PtCaSi2 in P63/mmc
functional: DFT (PBEsol)
bulk modulus: 79 GPa

MgCdZn2 in I4/mmm
functional: DFT (PBEsol)
remark: without LO-TO splitting
top optical phonon: 226 cm⁻¹

K2SeS in P63mc
functional: DFT-LDA
hole mass (harmonic mean over directions): 0.860 m_e

ScTiNbAu in P4mm
functional: DFT (PBEsol)
volume: 17.8 Å³ per atom

NiPd2Ag2 in P2/m
functional: DFT (PBEsol)
density: 11.09 g/cm³
mean distance to the nearest neighbour: 2.652 Å
lattice constant a: 4.792 Å
lattice constant b: 2.746 Å
lattice constant c: 11.22 Å
β of the conventional cell: 98.57 °

AlNiFeTa in F-43m
functional: HSE06 hybrid DFT
lowest optical phonon at the zone centre (negative if imaginary): 197.8 cm⁻¹

Pt2Mo5Ti in P-4m2
functional: PET-OMat-S (machine-learned potential)
lowest optical phonon at the zone centre (negative if imaginary): 79.37 cm⁻¹

Al2Zn2Se5 in P-3m1
functional: PBEsol+D3(BJ)
remark: doubtful: the gap is so narrow that the bands may be inverted
mean electron mass: 0.26 electron masses

Pt in Fm-3m
functional: DFT-LDA
volume: 14.7 Å³ per atom
lab value: volume 15.08 Å³/atom (diffraction)

ScSbO4 in C2/m
functional: SevenNet-l3i5 (machine-learned potential)
volume: 14.2 Å³ per atom

InYSe2 in R-3m
functional: r2SCAN meta-GGA
hole mass (harmonic mean over directions): 0.232 m_e

W2N in P63/mmc, +1.5% biaxial strain in the (10-10) plane
functional: PET-MAD-S 1.6 (machine-learned potential)
energy relative to the unstrained cell: 8.647 meV/atom
mean in-plane stress, positive in tension: 7.652 GPa